Simulation summary

According to r2SCAN, LiNbF6 (space group R-3) has a volume per atom of 13 Å³ per atom. At the r2SCAN+D4 level, tetragonal PNCl2 (space group I-42d, tetragonal) shows a main component Vzz of the chlorine EFG tensor of 28.65 10²¹ V/m², a ηQ(Cl) of 0.06, a ³⁵Cl NQR frequency of 28.31 MHz and a CQ(³⁵Cl) of 56.59 MHz. According to r2SCAN+rVV10, rhombohedral Ba2NI (space group R-3m, rhombohedral) has a theoretical Kane energy at the minimum direct band gap of 0.01 eV. At the r2SCAN with independent particles and G0W0's gap level, tetragonal La3Ba2P3H4 (space group I4/mmm, tetragonal) shows an IPA optical dielectric constant of 10.13. At the r2SCAN+rVV10 level, cubic YbTe (space group Fm-3m, cubic) shows a formation energy per atom of -1.8 eV atom⁻¹. Experiment gives HgTe (F-43m) a band gap of 0 eV (a semimetal, at an unstated temperature). According to HSE06, HgTe (space group P3221) has a theoretical Eg^dir of 1.27 eV. At the r2SCAN+rVV10 level, ZrI2 (space group P63/mmc) shows a volumetric mass density of 6.19 g/cm³, a decomposition energy (negative if stable) of 22 meV per atom and an E_coh of 3.99 eV atom⁻¹. According to r2SCAN, Tl2Sn (space group Cmcm) has a net magnetic moment μ of 0.0 μ_B/atom. At the HSE06 level, CsLiHfSe3 (space group Cmcm) shows a theoretical bandgap energy of 1.9 eV. At the r2SCAN+rVV10 level, hexagonal SnPb3SiS7 (space group P63, hexagonal) shows a volume per atom of 24 Å³ per atom. According to r2SCAN, monoclinic Al3CsO5 (space group C2/c, monoclinic) has a net magnetic moment μ of 0.0 μ_B/atom. According to r2SCAN+rVV10, from the optical spectrum, tetragonal Bi5Ba3Sb4 (space group P4/mmm, tetragonal) has a ħω_p (Drude) of 6.06 eV.